According to vdW-DF-cx, Ge$_3$Se$_4$Sn in R3m, rhombohedral has a volume per atom of 24.8 A^3/atom.
At the DFT (PBE) level, CdCoCu$_4$Sm in R-3m, rhombohedral shows a volume per atom of 15.7 A^3/atom.
According to DFT (PBEsol), Ta3WC2N2 in Cm (+1.2% biaxial strain in the (100) plane) has a volume per atom of 10.9 A^3/atom.
At the vdW-DF-C09 level, AgCuIn4 in I422 (+1% uniaxial strain along [001]) shows a volume per atom of 20.8 A^3/atom.
At the DFT (LDA) level, PbSe (lead monoselenide) in Cmcm, orthorhombic shows a volume per atom of 27.1 A^3/atom. As measured, PbSe (Fm-3m) has a volume of 28.67 Å³/atom (298 K, diffraction).
According to DFT (PBEsol), IInLiP in R3m, rhombohedral (pressure: 1 GPa) has a volume per atom of 23.6 A^3/atom.
According to PET-OMat-S (machine-learned potential), Al$_5$Cu$_5$Ru$_2$ in R3, rhombohedral (ε$_{biax}$ = +1% in the (0001) plane) has a volume per atom of 13.7 A^3/atom.
At the DFT (PBE) level, As$_3$Ga$_5$P$_2$ in R3m, rhombohedral (ε$_{biax}$ = -1.5% in the (0001) plane) shows a volume per atom of 22.2 A^3/atom.
According to PET-MAD-S 1.6 (machine-learned potential), CSiSn$_2$ in P3m1, trigonal has a volume per atom of 21.3 A^3/atom.
At the SevenNet-0 (machine-learned potential) level, Ge$_2$NiPd in P2$_1$/c, monoclinic shows a volume per atom of 15.1 A^3/atom.
At the MACE-MPA-0 (machine-learned potential) level, Li in Fm-3m shows a volume per atom of 20.0 A^3/atom. In experiments on Li (Fm-3m), the volume is 21.35 Å³/atom (diffraction).
According to MACE-MPA-0 (machine-learned potential), SnGeSb4Te8 in C2/m (-2.4% biaxial strain in the (100) plane) has a volume per atom of 30.8 A^3/atom.